When CdGeIn2O6 [P-6m2, #187] (under 5 GPa pressure) is calculated with GGA-PBEsol, the theoretical energy gap is 0.00 eV.
When the zirconium nickel silicide ZrNiSi2 [Pmn2_1, #31] ((100)-plane biaxial strain: +1.5%) is calculated with GGA-PBE, the DOS within ~0.2 eV of E_F is 0.294 states/eV per atom, the E_strain is 4.379 meV/atom and the mean biaxial stress (tension positive) is 3.081 GPa.
When In4Te2SeS [P3m1] is calculated with DFT-LDA (remark: doubtful: it includes the strain energy of another functional's geometry), the ΔH_f is -0.37 eV per atom.
We ran PBE+U on the europium calcium magnesium arsenide EuCa9Mg5As10 [Cm, #8] and found that its magnetic moment is 0.28 μB per atom.
We ran GGA-PBEsol on Nb3W3Co6Ag intermetallic [Cm, #8] (+2.25% [010]/[001] shear strain) and found that its DOS within ~0.4 eV of E_F is 1.100 states/eV per atom, its E_strain is 2.070 meV/atom and its tangential stress is 2.218 GPa.
When the gallium arsenide GaAs ((001)-plane biaxial strain: -2%) is calculated with DFT-LDA, the lowest zone-centre optic mode frequency (negative when imaginary) is 278.6 cm⁻¹.
When Ag2In2Sn [Cm] is calculated with GGA-PBEsol, the ΔH_f is 0.04 eV per atom.
When C3Si2 [R3m, #160] is calculated with GFN1-xTB (tight binding), the DOS within ~0.2 eV of E_F is 0.172 states/eV per atom.
When Mn6FeCu intermetallic [Pm-3, #200] is calculated with GGA-PBEsol (remark: doubtful), the DOS within ~0.2 eV of E_F is 1.282 states/eV per atom.
We ran GFN1-xTB (tight binding) on As2Ga5P2Sb [R3m, #160] ((10-10)-plane biaxial strain: -2.4%) and found that its cell volume per atom is 23.6 Å3/atom.
When As2CrKS7 [C2, #5] ((001)-plane biaxial strain: +2.4%) is calculated with GGA-PBEsol, the cell volume per atom is 25.6 Å3/atom.
When the indium gallium aluminum oxide InGaAl2O6 [R3, #146] ((10-10)-plane biaxial strain: -2.4%) is calculated with DFT-LDA, the theoretical smallest direct gap is 3.593 eV.
When HfV2C3 [C2/m] is calculated with GGA-PBE, the ΔH_f is -0.54 eV per atom.
When Au7Ag [Pmmm] (+1.5% uniaxial strain along [001]) is calculated with PW91, the Fermi-level density of states is 0.305 states/eV per atom.
We ran PET-MAD-S 1.6 (machine-learned potential) on Zr3Cu2Zn intermetallic [Fd-3m, #227] (under 9 GPa pressure) and found that its cell volume per atom is 16.1 Å3/atom.
We ran GGA-PBE on Ruddlesden–Popper Li2Nb2O7Sr [I4/mmm, #139] ((001)-plane biaxial strain: +2%) and found that its cell volume per atom is 12.4 Å3/atom. In the lab, unstrained Li2Nb2O7Sr (I4/mmm) shows a volume of 11.76 Å³/atom (diffraction).